Calculated properties

According to GFN1-xTB (tight binding), Ga3BAs4 (P-4m2, No. 115) has a volume of 21 Å³/atom.

At the MACE-MPA-0 (machine-learned potential) level, NbAgCoNi3 (R3m, No. 160) shows a volume of 13 Å³/atom.

According to PET-OMAD-S (machine-learned potential), HfZrCSe (P-6m2, No. 187) has a volume of 16 Å³/atom.

According to WC, Al2ScPd2 (C2/m, No. 12) has a volume of 17 Å³/atom.

At the DFT-HSE06 level, Pb2SiGe3 (P3m1, No. 156) shows a volume of 28 Å³/atom.

At the r2SCAN+rVV10 level, TiAlN2 (I4_1/amd, No. 141) shows a volume of 9 Å³/atom.

According to PET-MAD-S 1.6 (machine-learned potential), Cd2Zn3O5 (R-3m, No. 166) has a volume of 11 Å³/atom.

At the PET-MAD-S 1.6 (machine-learned potential) level, NaLiMgSe2 (P3m1, No. 156) shows a volume of 22 Å³/atom.

According to MACE-MPA-0 (machine-learned potential), Cu3PdNi4 (R-3m, No. 166) has a volume of 12 Å³/atom.

At the PET-OMat-S (machine-learned potential) level, KCuSe (Cmcm, No. 63) shows a volume of 29 Å³/atom. Experiment gives KCuSe (P63/mmc) a volume of 24.06 Å³/atom (diffraction).

At the DFT-PBEsol level, Rb2LiIrI2Br4 (C2/m, No. 12) shows a volume of 32 Å³/atom.

At the AM05 level, Ti2MoGa2 (C2/m, No. 12) shows a volume of 15 Å³/atom.

At the MACE-MPA-0 (machine-learned potential) level, B1 lead(II) sulfide ([110] axis strained uniaxially by +0.5%) shows a volume of 27 Å³/atom. In the lab, unstrained PbS (Fm-3m) shows a volume of 25.91 Å³/atom (150 K, diffraction).

At the DFT-r2SCAN level, AgMgVSO3 (P1, No. 1) shows a volume of 17 Å³/atom.

At the DFT-r2SCAN level, Ba4SeTe3 (Cmmm) (-0.8% biaxial strain in the (001) plane) shows a volume of 42 Å³/atom.

According to DFT (LDA), Li5AgCu4 (Cmmm, No. 65) ([100] axis strained uniaxially by -1.5%) has a volume of 13 Å³/atom.

According to DFT-HSE06, hexagonal yttrium disilicide has a volume of 19 Å³/atom. As measured, YSi2 (P6/mmm) has a volume of 17.53 Å³/atom (diffraction).

At the DFT-PBEsol level, YGaAl3N5 (Imm2) (+0.5% biaxial strain in the (100) plane) shows a volume of 12 Å³/atom.

At the DFT-HSE06 level, MgIrGa (I4mm, No. 107) shows a volume of 15 Å³/atom.

According to SCAN+rVV10, AsNO (Cc, No. 9) has a volume of 15 Å³/atom.

At the DFT-PBEsol level, Na3Ag2AuCl6 (C2/m, No. 12) shows a volume of 27 Å³/atom.

At the MS0 level, lithium niobite (P6_3/mmc, No. 194) ([11-20] axis strained uniaxially by -1%) shows a volume of 9 Å³/atom. Experiment gives unstrained LiNbO2 (P63/mmc) a volume of 9.66 Å³/atom (diffraction).

According to HSE06+D3(BJ), HfTiSe2Te2 (Pm, No. 6) has a volume of 24 Å³/atom.

At the rev-vdW-DF2 level, NbNiSi (Imma, No. 74) shows a volume of 13 Å³/atom.